DFT results

Task: estimate the r2SCAN, corrected for spin-orbit coupling result for cubic BaSnO3 (Pm-3m).
Answer: heat of formation -2.46 eV atom⁻¹

Q: What does PET-OMATPES (a learned potential that was trained on r2SCAN), at its own relaxed structure and not DFT's give for corundum-type divanadium trioxide?
A: The heat of formation is -2.60 eV atom⁻¹.
In experiments on it, the formation enthalpy is -296 kcal/mol (298 K).

Q: What does HSEsol give for cubic dimagnesium stannide?
A: The heat of formation is -0.26 eV atom⁻¹.
Experiment gives it a formation enthalpy of -74 kJ/mol (fluorite structure, relative to gray tin).

Task: estimate the BEEF-vdW result for B12Ga3IK3S12Sm (P6322).
Answer: heat of formation -0.83 eV atom⁻¹

Task: estimate the r2SCAN+rVV10 result for Bi2I4O13 (P212121).
Answer: heat of formation -0.68 eV atom⁻¹

Task: estimate the B3LYP result for alpha-diarsenic tritelluride (remark: it relaxed far from the starting structure).
Answer: heat of formation 0.07 eV atom⁻¹
Experiment gives it a formation enthalpy of -37.7 kJ/mol (monoclinic, 298.15 K).

Q: What does revTPSS give for BiO(IO3) (Pca21)?
A: The heat of formation is -0.77 eV atom⁻¹.

Q: What does DFT (r2SCAN) give for CsO12Se2Ta3 (P-3m1)?
A: The heat of formation is -2.33 eV atom⁻¹.

Q: What does vdW-DF2 give for Ta3N5 (tritantalum pentanitride) (Cmcm)?
A: The heat of formation is -1.17 eV atom⁻¹.
As measured, it has a formation enthalpy of -849.8 kJ/mol (powder, high-temperature oxide melt drop solution calorimetry).

Q: What does revPBE give for yellow-phase caesium tin iodide (Pnma)?
A: The heat of formation is -0.95 eV atom⁻¹.

Task: estimate the DFT (PBE) result for double perovskite AlCa2O6Ta.
Answer: heat of formation -3.06 eV atom⁻¹

Task: estimate the vdW-DF3-opt2 result for BaH2 (barium dihydride) (Pnma).
Answer: heat of formation -0.61 eV atom⁻¹
In the lab, BaH2 (Pnma) shows a formation enthalpy of -172 kJ/mol (α, PbCl2 type, 298 K).

Task: estimate the BLYP result for In2S5Zn2 (R3m).
Answer: heat of formation -0.64 eV atom⁻¹

Q: What does vdW-DF2 give for FeOCl (Pmmn)?
A: The heat of formation is -1.31 eV atom⁻¹.
Experimentally, it has a formation enthalpy of -414.2 kJ/mol (powder, 298 K, calorimetry).

Task: estimate the r2SCAN+rVV10, corrected for spin-orbit coupling result for AsS2Tl (P21/c).
Answer: heat of formation -0.29 eV atom⁻¹

Task: estimate the BEEF-vdW, with its ensemble's spread result for rock-salt TaC (Fm-3m).
Answer: heat of formation -0.57 eV atom⁻¹
When it is measured, the formation enthalpy is -142.7 kJ/mol, or -0.73936 eV/atom (298.15 K).

Q: What does DFT (r2SCAN) give for Ni2TaAl (Fm-3m)?
A: The heat of formation is -0.47 eV atom⁻¹.

Q: What does DFT (r2SCAN) give for C49 zirconium disilicide?
A: The heat of formation is -0.66 eV atom⁻¹.
Experimentally, it has a formation enthalpy of -159 kJ/mol (C49, 298 K).

Task: estimate the revPBE result for Cs2AgBiBr6 (caesium silver bismuth bromide) (Fm-3m).
Answer: heat of formation -1.13 eV atom⁻¹

Task: estimate the hybrid DFT (HSE06) result for CaCuO7P2 (P21/c).
Answer: heat of formation -2.35 eV atom⁻¹

Q: What does hybrid DFT (HSE06) give for half-Heusler IrMnSn?
A: The heat of formation is -0.36 eV atom⁻¹.

Task: estimate the HSE06, corrected for spin-orbit coupling result for Pr2Te4O11 (C2/c).
Answer: heat of formation -1.79 eV atom⁻¹

Q: What does BEEF-vdW give for GdN (gadolinium(III) nitride) (Fm-3m)?
A: The heat of formation is -1.53 eV atom⁻¹.
As measured, GdN (Fm-3m) has a formation enthalpy of -331 kJ/mol (rock salt).

Task: estimate the r2SCANh result for Co2Al5 (P63/mmc).
Answer: heat of formation -0.36 eV atom⁻¹
In the lab, Co2Al5 (P63/mmc) shows a formation enthalpy of -294 kJ/mol (ε).